Computed values

Crystal; Space group; System; lab value; Functional; Remark; Result
indium monotelluride; P63/mmc; -; InTe (Fm-3m): volume 29.22 Å³/atom (diffraction); PBE+D3(BJ); -; mean atomic volume 35.4 Å^3/atom
SnCdSSe; -; 2D sheet, isotropic in-plane strain of +1.6%; -; PET-OMat-S (machine-learned potential); -; lowest q = 0 optical phonon frequency ν_opt (minus sign if imaginary) 65.32 cm^-1
Sc4InN5; Immm; +0.8% isotropic strain within the (010) plane; -; GGA-PBE; -; mean atomic volume 12.0 Å^3/atom
NaCdSb; P4/nmm; -; NaCdSb (Pnma): longitudinal speed of sound 2.836 km/s (ceramic, measured speed of sound), transverse speed of sound 1.564 km/s (ceramic, measured speed of sound); GGA-PBEsol; -; "second-order elastic constant C33 49.90 GPa; second-order elastic constant C44 10.65 GPa; Hill-averaged Poisson ratio 0.320; longitudinal acoustic velocity (polycrystalline average) 2.989 km s⁻¹; polycrystalline shear wave velocity 1.538 km s⁻¹; θD from elastic constants 171.3 K"
InGaSe2; -; sheet, +2% uniaxial strain along a shortest lattice vector; -; HSE06@PBE; -; calculated bandgap 2.28 eV
1T-ferrous chloride; -; initial structure: 1T (octahedral); -; LDA (VWN); doubtful: it includes the strain energy of another functional's geometry; ΔE relative to R-3m -0.46 meV/atom
MnAu2; I4/mmm; +3% (001) biaxial strain, out-of-plane dimension fixed; -; MACE-MPA-0 (machine-learned potential); -; "strain energy Es 20.20 meV/atom; average in-plane normal stress (+ tensile, − compressive) 5.882 GPa"
CdBr2; -; sheet; -; PBE+D3(BJ); doubtful; harmonic mean of the directional hole effective masses 1.669 m_e
GaSb3Se2Te4; Cm; -; -; PBE+D3(BJ); doubtful: the cells may differ in a second way, such as a distortion that only some of them made, so their differences needn't come from the stated change; mean atomic volume 28.1 Å^3/atom
CoFe; Cm; +2.4% uniaxial strain along [100]; unstrained Fe0.5Co0.5 (B2, Pm-3m): ordered moment 3 μB (for Fe, ordered alloy, approximate value, polarised neutron diffraction); LDA; -; "density of states within about 0.2 eV of the Fermi energy 0.780 states/eV per atom; spin polarization near EF -63.40 %; max. atomic spin moment ms 2.719 Bohr magnetons"
TaZr2N3; I4/mmm; +3% [100] uniaxial strain; -; GGA-PBEsol; -; mean atomic volume 11.4 Å^3/atom
LiAgAu2Cl8; P-1; -; -; PBE+D3(BJ); -; electron effective mass m* 1.10 m_e